Computed values

Ag₆AsPS₈ (space group Pm) by r2SCAN => formation energy -0.23 eV/atom
Ti₂Si (space group I4/mcm) by optB86b-vdW (remark: doubtful: it includes the strain energy of another functional's geometry) => formation energy -0.68 eV/atom
PdPtGe₂ (space group Pmn2₁) by r2SCAN => formation energy -0.46 eV/atom
In3Al2P5 (space group I-4m2) by PBEsol+D3 (remark: doubtful: it includes the strain energy of another functional's geometry) => formation energy -0.33 eV/atom
Ti2MoCu (space group Fm-3m) by r2SCAN => formation energy -0.12 eV/atom
ZnBiP (space group I2₁2₁2₁) by r2SCAN+SOC => formation energy 0.05 eV/atom
CdY4Se7 (space group Cm) by PET-OMat-S (machine-learned potential) => formation energy -1.63 eV/atom
RhScAl₂S₆ (space group R3̄) by r2SCAN+D3(BJ) => formation energy -1.31 eV/atom
Cu₆SnSb (space group Fm3̄m) by PET-OMat-S (machine-learned potential) => formation energy 0.07 eV/atom
BaCa₃Zn₂ (space group P4mm) by PET-OMat-S (machine-learned potential) => formation energy -0.15 eV/atom
Rb₂PdH₆ (space group Fm3̄m) by r2SCAN => formation energy -0.29 eV/atom
RhPt₂Zn (space group Cmmm) by r2SCAN => formation energy -0.34 eV/atom
LaGaAl (space group P63/mmc) by HSE06 => formation energy -0.71 eV/atom
Co₂Si (space group P6₃/mmc) by PBEsol => formation energy -0.46 eV/atom [observed: Co2Si (Pnma): formation enthalpy = -115 kJ/mol (298 K)]
NiRhAl2 (space group P4/mmm) by AM05 => formation energy -0.84 eV/atom
MnIrPtAu (space group Pmmm) by OFR2 (remark: doubtful: it includes the strain energy of another functional's geometry) => formation energy -0.08 eV/atom
TiAs₂O₆F₂ (space group P3̄) by rVV10 => formation energy -1.96 eV/atom
Cs₆OS₂ (space group P3̄m1) by optPBE-vdW => formation energy -1.17 eV/atom
Ac₄SeS₃Br₄ (space group I4̄2m) by r2SCAN-L (remark: doubtful: it includes the strain energy of another functional's geometry) => formation energy -2.43 eV/atom
Ti2Ir3Al (space group P4/mmm) by r2SCAN => formation energy -1.01 eV/atom
In4GaSb5 (space group I-4) by PET-MAD-S 1.6 (machine-learned potential) => formation energy -0.23 eV/atom
Sc3GaO6 (space group R-3) by LDA (remark: doubtful: it includes the strain energy of another functional's geometry) => formation energy -3.50 eV/atom
HfTi₂Ga₃ (space group P3̄m1) by PBEsol => formation energy -0.34 eV/atom
3R beta-CuCNS (space group R3m) by LDA => formation energy 0.10 eV/atom
Ta3Cu2Al3 (space group P3m1) by revTPSS (remark: doubtful: it includes the strain energy of another functional's geometry) => formation energy 0.03 eV/atom
Nb₄ZnAlC₂ (space group P6̄m2) by rev-vdW-DF2 (remark: doubtful: it includes the strain energy of another functional's geometry) => formation energy -0.50 eV/atom
Ti₂Sn (space group P6₃/mmc) by HSE06 => formation energy -0.38 eV/atom
Cs₂Mg₃Zr₂S₈ (space group P1̄) by LDA (remark: doubtful: it includes the strain energy of another functional's geometry) => formation energy -1.50 eV/atom
CdAlBiTe (space group R3m) by PBEsol => formation energy -0.14 eV/atom
MgZnO₂ (space group Pmc2₁) by PBEsol => formation energy -2.07 eV/atom
Ti3Cu4 (space group I4/mmm) by HSE06 => formation energy -0.12 eV/atom [observed: formation enthalpy = -68 kJ/mol (calorimetry)]
Pt₂CuGa (space group Pmmm) by TM => formation energy -0.48 eV/atom